MACE-MPA-0 (machine-learned potential) run on VZr2N3 in I4/mmm, no. 139 (remark: not the ground state) finished: G_H = 110.3 GPa, Hill Young's modulus E_H = 286.5 GPa, C11 = 399.2 GPa, C12 = 170.6 GPa, C13 = 150.0 GPa, C33 = 398.6 GPa
PET-OMat-S (machine-learned potential) run on RhAl3 in Pm-3m, no. 221 finished: G_H = 50.79 GPa, Hill Young's modulus E_H = 135.8 GPa, C11 = 208.2 GPa, C12 = 103.8 GPa, C44 = 49.86 GPa, Voigt-Reuss-Hill Poisson ratio ν_VRH = 0.337
PET-OMat-S (machine-learned potential) run on NiAgIr2 in P4/mmm, no. 123 finished: G_H = 79.90 GPa, Hill Young's modulus E_H = 213.9 GPa, C11 = 323.7 GPa, C12 = 196.6 GPa, C13 = 180.3 GPa, C33 = 251.6 GPa
DFT (LDA) run on ScInAlN3 in P3m1, no. 156 finished: G_H = 135.1 GPa, Hill Young's modulus E_H = 338.3 GPa, C11 = 429.0 GPa, C12 = 143.0 GPa, C13 = 110.3 GPa
PET-OMAD-S (machine-learned potential) run on YLu2B6 in R-3m, no. 166 finished: G_H = 151.4 GPa, Hill Young's modulus E_H = 364.7 GPa, highest zone-center phonon frequency of the computed cell = 717.7 1/cm, mixing enthalpy with respect to P6/mmm YB2 and P6/mmm LuB2 = 8.620 meV/atom, Voigt-Reuss-Hill Poisson ratio ν_VRH = 0.204, polycrystalline P-wave velocity = 6.993 km s⁻¹
PET-OMAD-S (machine-learned potential) run on Li8TeS3 in Pm-3m finished: G_H = 25.94 GPa, Hill Young's modulus E_H = 62.49 GPa, highest zone-center phonon frequency of the computed cell = 504.8 1/cm, mixing enthalpy with respect to Fm-3m Li2S and Fm-3m Li2Te = 35.38 meV/atom, Voigt-Reuss-Hill Poisson ratio ν_VRH = 0.204, polycrystalline P-wave velocity = 5.502 km s⁻¹
EAM (force field) run on PtAgCu2 in I-4m2, no. 119 finished: G_H = 42.21 GPa, Hill Young's modulus E_H = 115.0 GPa, C11 = 158.3 GPa, C12 = 123.6 GPa, C13 = 126.6 GPa, C33 = 181.1 GPa
PET-OMAD-S (machine-learned potential) run on Mg2AgAu in P4/mmm, no. 123 finished: G_H = 30.29 GPa, Hill Young's modulus E_H = 80.29 GPa, highest zone-center phonon frequency of the computed cell = 265.7 1/cm, Voigt-Reuss-Hill Poisson ratio ν_VRH = 0.326, polycrystalline P-wave velocity = 3.727 km s⁻¹, v_t (polycrystal) = 1.895 km s⁻¹
DFT-PBEsol run on tetragonal GeO2 finished: G_H = 131.1 GPa, Hill Young's modulus E_H = 330.2 GPa, C11 = 289.3 GPa, C12 = 172.1 GPa, C13 = 167.5 GPa [experimental value: shear modulus 150 GPa (tetragonal), Young's modulus 378 GPa (tetragonal, isotropic average), C11 337.2 GPa (rutile structure, 298 K), C12 188.2 GPa (single crystal, ultrasonics), C13 187.4 GPa (rutile structure, 298 K)]
PBE+D3(BJ) run on SiC in Cmmm, no. 65 finished: G_H = 56.14 GPa, Hill Young's modulus E_H = 145.5 GPa, Voigt-Reuss-Hill Poisson ratio ν_VRH = 0.296, polycrystalline P-wave velocity = 9.133 km s⁻¹, v_t (polycrystal) = 4.918 km s⁻¹, Debye temperature derived from elastic moduli = 672.8 K [experimental value: SiC (3C, F-43m): Debye temperature 1200 K; SiC (P63mc): transverse speed of sound 7.62 km/s (ceramic, pressureless sintered Regular Hexoloy, residual porosity, density 3.152 g/cm3, ultrasonic); SiC (hexagonal, P63mc): Young's modulus 400 GPa; SiC (phase not stated): shear modulus 190 GPa (ceramic, approximate value), Poisson's ratio 0.19 (bulk value), longitudinal speed of sound 12.2 km/s (ceramic, average over several tests, plate impact tests)]
DFT-PBE run on PdS in P4_2/mmc, no. 131 finished: G_H = 21.08 GPa, Hill Young's modulus E_H = 59.09 GPa, C11 = 140.8 GPa, C12 = 44.96 GPa, C13 = 92.90 GPa, C33 = 217.1 GPa
DFT-PBEsol run on NaCl-type NaH finished: G_H = 20.41 GPa, Hill Young's modulus E_H = 47.75 GPa, C11 = 47.54 GPa, C12 = 12.40 GPa, C44 = 22.56 GPa, Voigt-Reuss-Hill Poisson ratio ν_VRH = 0.170
PET-OMAD-S (machine-learned potential) run on ordered LaAs0.75P0.25 in Pm-3m, no. 221 finished: G_H = 17.19 GPa, Hill Young's modulus E_H = 48.28 GPa, highest zone-center phonon frequency of the computed cell = 142.9 1/cm, mixing enthalpy with respect to Fm-3m LaP and Fm-3m LaAs = 2.410 meV/atom, Voigt-Reuss-Hill Poisson ratio ν_VRH = 0.404, polycrystalline P-wave velocity = 4.249 km s⁻¹
DFT-PBEsol run on ordered K2Se0.25S0.75 in Pm-3m, no. 221 finished: G_H = 9.73 GPa, Hill Young's modulus E_H = 25.10 GPa, highest zone-center phonon frequency of the computed cell = 178.8 1/cm, mixing enthalpy with respect to Fm-3m K2S and Fm-3m K2Se = 2.371 meV/atom, Voigt-Reuss-Hill Poisson ratio ν_VRH = 0.290, polycrystalline P-wave velocity = 4.040 km s⁻¹
PET-OMAD-S (machine-learned potential) run on ordered Cd0.5Zn0.5Se in P3m1, no. 156 finished: G_H = 19.68 GPa, Hill Young's modulus E_H = 52.79 GPa, C11 = 79.94 GPa, C12 = 43.52 GPa, C13 = 37.82 GPa, C33 = 100.9 GPa
EAM (force field) run on Cu in Fm-3m finished: G_H = 46.32 GPa, Hill Young's modulus E_H = 125.1 GPa, C11 = 167.7 GPa, C12 = 124.7 GPa, C44 = 77.00 GPa, Voigt-Reuss-Hill Poisson ratio ν_VRH = 0.350 [experimental value: shear modulus 46 GPa (298 K, annealed), Young's modulus 120 GPa (293 K, soft), C11 168.3 GPa (fcc), C12 121.4 GPa (fcc), C44 75 GPa (from elastic measurements), Poisson's ratio 0.34 (polycrystal, 295 K)]